First-principles data

## S4TaTl3 (space group I-43m)
PBE+D3 results
cell length a: 7.664 Å
expt.: a = 7.67 Å (diffraction)

## Cs2Sb (space group Pnma)
r2SCAN+rVV10 results
cell length a: 16.051 Å
unit cell dimension b: 6.346 Å
length of lattice vector c: 11.129 Å
expt.: a = 15.985, b = 6.319, c = 10.995 Å (diffraction, on the paper's own axes)

## CoF2 (space group P42/mnm)
r²SCAN results
cell length a: 4.667 Å
length of lattice vector c: 3.189 Å
expt.: a = 4.7, c = 3.19 Å (rutile)

## half-Heusler CoSbZr
B3LYP results
cell length a: 6.112 Å
expt.: a = 6.074 Å (300 K, powder XRD)

## Y3Sc2Al3O12 (space group Ia-3d)
rVV10 results
cell length a: 12.451 Å
expt.: a = 12.271 Å (garnet)

## pyrophanite (MnTiO3) (space group R-3)
r²SCAN results
cell length a: 5.117 Å
length of lattice vector c: 14.211 Å
expt.: a = 5.137 Å (ilmenite, 298 K)

## rock-salt LiBr (space group Fm-3m)
PBE0 results
cell length a: 5.481 Å
expt.: a = 5.5 Å (rock-salt, powder X-ray diffraction)

## Pb7Bi4Se13 (space group C2/m)
r2SCAN+rVV10 results
cell length a: 14.072 Å
unit cell dimension b: 4.229 Å
length of lattice vector c: 23.654 Å
crystallographic angle β: 96.79 °
expt.: a = 13.991, b = 4.262, c = 23.432 Å (300 K, on the paper's own axes)

## FeB-type SiTi (space group Pnma)
AM05 results
cell length a: 6.439 Å
unit cell dimension b: 3.617 Å
length of lattice vector c: 4.962 Å
expt.: a = 6.55, b = 3.64, c = 4.99 Å (published cell of synthetic SiTi, on the paper's own axes)

## CeO4P (space group P21/c)
r2SCAN+D4 results
cell length a: 6.460 Å
unit cell dimension b: 7.022 Å
length of lattice vector c: 8.198 Å
crystallographic angle β: 126.37 °
expt.: b = 7.025 Å (powder X-ray diffraction, on the paper's own axes)

## alpha-CoI2 (space group P-3m1)
r2SCAN+D3 results
remark: D3 may have made this false
cell length a: 4.018 Å
length of lattice vector c: 6.606 Å
expt.: a = 3.96 Å

## orpiment (As2S3)
GGA-PBE results
remark: it relaxed far from the starting structure
cell length a: 4.652 Å
unit cell dimension b: 11.129 Å
length of lattice vector c: 12.223 Å
crystallographic angle β: 112.09 °
expt.: a = 4.22, b = 9.57, c = 11.46 Å (monoclinic layered orpiment, powder XRD, on the paper's own axes)

## beta-HPd
vdW-DF2 results
cell length a: 4.276 Å
expt.: a = 4.095 Å (powder, 100 K, X-ray diffraction)

## D023 Al3Zr (space group I4/mmm)
r²SCAN results
cell length a: 4.002 Å
length of lattice vector c: 17.236 Å
expt.: a = 4.013, c = 17.32 Å (D0_23 type)

## Ag2O2Pd (space group Immm)
BLYP results
cell length a: 3.120 Å
unit cell dimension b: 4.559 Å
length of lattice vector c: 10.900 Å
expt.: a = 3.008 Å (X-ray powder diffraction, on the paper's own axes)

## BiPS4 (space group Ibca)
SCAN results
cell length a: 11.234 Å
unit cell dimension b: 10.620 Å
length of lattice vector c: 19.798 Å
expt.: a = 10.601, b = 11.112, c = 19.661 Å (diffraction, on the paper's own axes)

## C15 Cu2Mg
RPBE results
cell length a: 7.126 Å
expt.: a = 7.034 Å (C15)

## HoIr (space group Pm-3m)
GGA-PBEsol results
cell length a: 3.360 Å
expt.: a = 3.383 Å (diffraction)

## NbSe3 (space group P21/m)
B3LYP results
remark: it relaxed far from the starting structure
cell length a: 14.264 Å
unit cell dimension b: 3.565 Å
length of lattice vector c: 18.329 Å
crystallographic angle β: 121.75 °

## FeB-type SiTh
rVV10 results
cell length a: 8.008 Å
unit cell dimension b: 4.173 Å
length of lattice vector c: 5.952 Å
expt.: a = 7.88, b = 4.15, c = 5.89 Å (diffraction, on the paper's own axes)

## chalcopyrite AgInS2
r2SCAN+D4 results
cell length a: 5.875 Å
length of lattice vector c: 11.270 Å
expt.: a = 5.829 Å

## B2 LaMg
r2SCAN0 results
cell length a: 3.989 Å
expt.: a = 3.965 Å (CsCl type, 298 K)

## laurite (RuS2)
rev-vdW-DF2 results
cell length a: 5.635 Å
expt.: a = 5.6 Å (pyrite, 298 K, X-ray diffraction)

## Ag3VO4 (space group C2/c)
r2SCAN+D3 results
cell length a: 9.873 Å
unit cell dimension b: 4.972 Å
length of lattice vector c: 10.179 Å
crystallographic angle β: 115.21 °
expt.: a = 10.188, b = 4.975, c = 10.201 Å (single crystal, 153 K, single-crystal X-ray diffraction, on the paper's own axes)

## Sc5Si3 (space group P63/mcm)
r2SCANh results
cell length a: 7.880 Å
length of lattice vector c: 5.827 Å
expt.: a = 7.861, c = 5.812 Å (cell quoted from ICSD entry 23932)

## tetragonal Mn2Sb (space group P4/nmm)
r2SCAN+D3 results
remark: D3 may have made this false
cell length a: 4.173 Å
length of lattice vector c: 6.558 Å
expt.: a = 4.077, c = 6.543 Å (tetragonal Cu2Sb-type, powder, 300 K, XRD Rietveld refinement)

## zircon-type LuO4P
optB86b-vdW results
cell length a: 6.815 Å
length of lattice vector c: 5.982 Å
expt.: a = 6.792, c = 5.954 Å (diffraction)

## rock salt LaTe
GGA-PBEsol results
cell length a: 6.390 Å
expt.: a = 6.429 Å (NaCl type)

## mullite-type BiMn2O5
SCAN results
cell length a: 7.514 Å
unit cell dimension b: 8.542 Å
length of lattice vector c: 5.720 Å
expt.: a = 7.54, b = 8.534, c = 5.766 Å (diffraction, on the paper's own axes)

## orthorhombic PSi
HSE results
cell length a: 3.514 Å
unit cell dimension b: 20.444 Å
length of lattice vector c: 15.588 Å
expt.: a = 3.526, b = 20.563, c = 13.666 Å (293 K, diffraction, on the paper's own axes)

## CuHgO6Se2 (space group P21/c)
GGA-PBE results
remark: it relaxed far from the starting structure
cell length a: 7.520 Å
unit cell dimension b: 11.925 Å
length of lattice vector c: 8.041 Å
crystallographic angle β: 98.62 °

## B6Ba2H4O13 (space group P21)
HSE results
cell length a: 6.878 Å
unit cell dimension b: 8.720 Å
length of lattice vector c: 8.518 Å
crystallographic angle β: 100.92 °